First-principles data

LDA run on CdZnBeS₂Se (P2₁, monoclinic) finished: harmonic average of the effective mass of holes over crystal directions = 0.376 m_0, enthalpy of mixing ΔH_mix from the Cmc21 end members Be₂CdS₂Se and Zn₂CdS₂Se = 1.697 meV atom⁻¹
r²SCAN+D4+SOC run on intermetallic Au₄Zn (I4/mmm, tetragonal) finished: E_f = -0.1 eV atom⁻¹
WC run on ordered Mg₀.₅Hg₀.₅Se (P3m1, trigonal) finished: atomic volume = 28 Å3/atom
MACE-MPA-0+D3(BJ) (machine-learned potential) run on gallium aluminum sulfide GaAlS₃ (Cmc2₁, orthorhombic) finished: arithmetic mean of the Voigt and Reuss shear moduli = 24.26 GPa, E_Hill = 61.70 GPa, νH = 0.272
HSE06 run on B2 PdMn (Pm-3m, cubic), biaxial ε∥ = -1.2%, (001) plane (remark: not the ground state) finished: atomic volume = 16 Å3/atom [experiment: unstrained PdMn (Pm-3m): volume 15.63 Å³/atom (diffraction)]
optB86b-vdW run on thallium selenide Tl₂Se (P-3m1, trigonal) finished: density of states within about 0.2 eV of the Fermi energy = 0.061 states/eV per atom
LDA run on SnAl₂GeSe₃S (Cm, monoclinic) finished: density of states within about 0.4 eV of the Fermi energy = 0.263 states/eV per atom, highest phonon frequency at q = 0 for the cell used in the calculation = 450.1 1/cm
PBEsol run on Au3Ag2In (P-6m2), +2.25% shear strain between [11-20] and [0001] (remark: without LO-TO splitting) finished: highest-frequency Γ mode without LO–TO splitting = 168 1/cm